Computed values

DFT (LDA) predicts that Ti2CuAl (I4/mmm) (remark: doubtful: it includes the strain energy of another functional's geometry) has a ΔHf of -0.27 eV per atom.
In experiments on unstrained Cu2ZnGeS4 (stannite, I-42m), the band gap is 2.25 eV (300 K, direct). B3LYP gives Cu2ZnGeS4 (I-42m) (on the lattice of Cu2ZnGeSe4) a calculated VBM–CBM gap of 1.07 eV.
Measurements on Mg (P63/mmc) find a C33 of 61.7 GPa (single crystal, 298 K, adiabatic, ultrasonic pulse), a C44 of 16.4 GPa (single crystal, 298 K), a Poisson's ratio of 0.28 (polycrystal, 293 K), a longitudinal speed of sound of 5770 m/s (mean value), a transverse speed of sound of 3.06 km/s and a Debye temperature of 396 K (calorimetric, low-temperature specific heat). DFT (PBEsol) predicts that hcp elemental magnesium has a single-crystal elastic constant C33 of 70.69 GPa, a single-crystal elastic constant C44 of 19.26 GPa, a VRH Poisson's ratio of 0.273, a polycrystalline longitudinal sound velocity of 6.021 km/s, a vt (polycrystal) of 3.365 km/s and an elastic Debye temperature θD of 395.0 K.
WC gives TaWN (P3m1) an electronic DOS in a window of about ±0.2 eV centered on the Fermi energy of 0.572 states/eV per atom and an average Fermi velocity of 6.418 10⁵ m/s.
DFT (PBE) predicts that calcium dicarbide (I4/mmm) (at p = 10 GPa) (remark: doubtful) has a harmonic mean of the directional hole effective masses of 2.087 m₀.
In the lab, Ta (Im-3m) shows a volume of 18.06 Å³/atom (diffraction). DFT (PBE) gives Ta (Im-3m) a V/N of 18.3 Å³/atom.
DFT (r2SCAN) predicts that ordered Ga0.5Al0.5P (P-4m2) has a V/N of 20.6 Å³/atom.
DFT (r2SCAN) gives Hg2S (Pn-3m) a V/N of 37.1 Å³/atom.